r²SCAN predicts that BaLaHf2O5 in #123 has a volume of 15.1 Å3/atom. HSE gives Cd6SeTe5 in #156 a volume of 34.3 Å3/atom. r2SCAN+rVV10 gives Sc2In2O in #166 a volume of 18.5 Å3/atom. HISS predicts that ScCuAg in #107 has a volume of 17.1 Å3/atom. r²SCAN predicts that Sr2SbAsH2 in #6 has a volume of 24.5 Å3/atom. HSE predicts that Ag4Au4Se3S in #8 has a volume of 26.6 Å3/atom. HISS+SOC predicts that rock-salt GaTe in Fm-3m (-1% uniaxial strain along [111]) has a volume of 25.0 Å3/atom. When unstrained GaTe (C2/m) is measured, the volume is 29.94 Å³/atom (diffraction). HSE predicts that Al2In2PAsSb2 in #8 (-0.5% uniaxial strain parallel to [100]) has a volume of 27.9 Å3/atom. LDA predicts that rutile VO2 in P42/mnm (remark: doubtful) has a volume of 9.4 Å3/atom. In experiments on it, the volume is 9.77 Å³/atom (diffraction). PET-OMat-S (machine-learned potential) gives Sc2Al3N5 in #44 a volume of 12.1 Å3/atom. optPBE-vdW predicts that AuCu5Sn2 in I4/mmm has a volume of 15.9 Å3/atom. HSE gives HgMg4S5 in #119 a volume of 23.3 Å3/atom. rSCAN gives ScSbS in #129 a volume of 22.7 Å3/atom. r²SCAN predicts that Ta3MoAs4 in #5 has a volume of 17.0 Å3/atom. r²SCAN gives LuNa2GaS4 in #82 a volume of 25.8 Å3/atom. MS-B86bl gives zinc-blende CuO a volume of 11.5 Å3/atom. As measured, CuO (C2/c) has a volume of 9.85 Å³/atom (diffraction). HISS predicts that SnSi4Ge2C in #8 ((001)-plane biaxial strain: -1.5%) has a volume of 18.6 Å3/atom. GGA-PBEsol gives In2BP3 in #44 a volume of 19.8 Å3/atom. r2SCAN+D3(BJ)-ATM+SOC predicts that Cs3Ag3Sb2 in #166 has a volume of 36.7 Å3/atom. r2SCAN+rVV10 gives Al2C in #164 a volume of 12.2 Å3/atom. r²SCAN predicts that C in Fd-3m (-1.2% uniaxial strain along [111]) has a volume of 5.6 Å3/atom. As measured, unstrained C (Fd-3m) has a volume of 5.67 Å³/atom (293 K, diffraction). LDA predicts that SiGe in P3m1 (at 3 GPa) has a volume of 19.9 Å3/atom. GGA-PBEsol predicts that Mo2CSi in P63/mmc has a volume of 12.6 Å3/atom. GFN1-xTB (tight binding) gives chalcopyrite InGaP2 a volume of 24.1 Å3/atom.